First-principles data

Cr₄TiSe₈ in P3̄m1, No. 164, As replacing Se (4-fold site), site fraction 1/16 / rMS-RPBEl (remark: doubtful: it includes the strain energy of another functional's geometry) / substitution energy 1.1 eV
Sc₆Ag₅AuAl₆ in P3, No. 143 / HISS / theoretical band-gap energy 0.0 eV
tetragonal SrTiO₃, W replacing Ti, site fraction 1/8 / r2SCAN+D3(BJ)-ATM (remark: doubtful) / theoretical largest eigenvalue gap in the neighborhood of the Fermi level 2.250 eV [lab value: undoped SrTiO3 (perovskite, I4/mcm): band gap 3.26 eV (single crystal, 3 K, optical absorption)]
Cs₄Pb₄I₇Cl₅ in Pm, No. 6 / r2SCAN / theoretical band-gap energy 2.9 eV
Sr₂RuH₆ (110) in Fm3̄m, No. 225, 8.0 Å thick layer / PBEsol / theoretical band-gap energy 1.8 eV
La₃TiPd₁₂ in P4/mmm, No. 123, neutral Pd vacancy (site 5 of 5), 32 atoms per supercell, pure elements as reference / r2SCAN+D3(BJ)-ATM+SOC (remark: doubtful: it includes the strain energy of another functional's geometry) / E_form 1.8 eV
VIr₂Al₈ (001) in Immm, No. 71, 5.5 Å thick layer / HISS+SOC / density of states N(E) averaged over approximately E_F ± 0.2 eV 0.437 states/eV per atom
HfNbTi₂O₈ in Pmm2, No. 25, neutral O vacancy (site 6 of 8), 24 atoms per supercell / r2SCAN / density of states N(E) averaged over approximately E_F ± 0.4 eV 0.403 states/eV per atom